1. 4H-SnSe2 in No. 186, neutral H interstitial, under -3% of biaxial strain in the (0001) plane, 24-atom cell: SCAN calculated largest spacing between adjacent energy levels near the Fermi level 0.319 eV, calculated energy separation between the highest filled and lowest empty states 0.000 eV [observed: undoped SnSe2 (1T layered hexagonal (trigonal), P-3m1): band gap = 1.0 eV (optical absorption)]
2. tin oxide (SnO) in No. 31, isolated sheet, 1 layer: HSE06@PBE IP 6.03 eV [observed: SnO (P4/nmm): ionisation energy = 4.65 eV (film, p-type, measured in air, photoelectron spectroscopy in air)]
3. Heusler MnNi2Ge, (110) facet, 8.1 Å film: DFT (PBEsol) surface formation energy 1.60 J/m2
4. BiSb3S3Te3, neutral S vacancy (next to 2 Bi and 1 Sb) in a sheet, 20-atom cell, from the pure elements: LAK (remark: doubtful: it includes the strain energy of another functional's geometry) defect formation energy 1.68 eV
5. zirconium titanium oxide (ZrTiO4) in No. 31: rigid-ion Morse (force field) atomic volume 19.3 Å³/atom
6. La3ScIn2 in P-3m1, (10-10) surface, 19.2 Å film: DFT (PBE) DOS within ~0.2 eV of E_F 1.215 states/eV per atom
7. RuNi in R-3m, (11-20) surface, 7.8 Å film: r2SCAN meta-GGA work function 4.52 eV
8. zirconium titanium nitride (ZrTi4N5) in No. 166, N-site B (site 1 of 3), 20% B: r2SCAN meta-GGA DOS within ~0.4 eV of E_F 0.349 states/eV per atom
9. molybdenum cobalt sulfide (Mo2CoS4) in No. 12, (100) facet, 16.9 Å film: DFT (PBEsol) calculated band gap E_g 0.00 eV
10. orthorhombic LaTaO4, (010) facet, 22.0 Å film: DFT (PBEsol) electron affinity (EA) 3.04 eV
11. InAlPSb in No. 160, (11-20) facet, 10.7 Å film: r2SCAN meta-GGA IP 5.24 eV
12. PbSnSSe in No. 160, (11-20) facet, 4.2 Å film: vdW-DF-cx (remark: doubtful: it includes the strain energy of another functional's geometry) surface formation energy 0.39 J/m2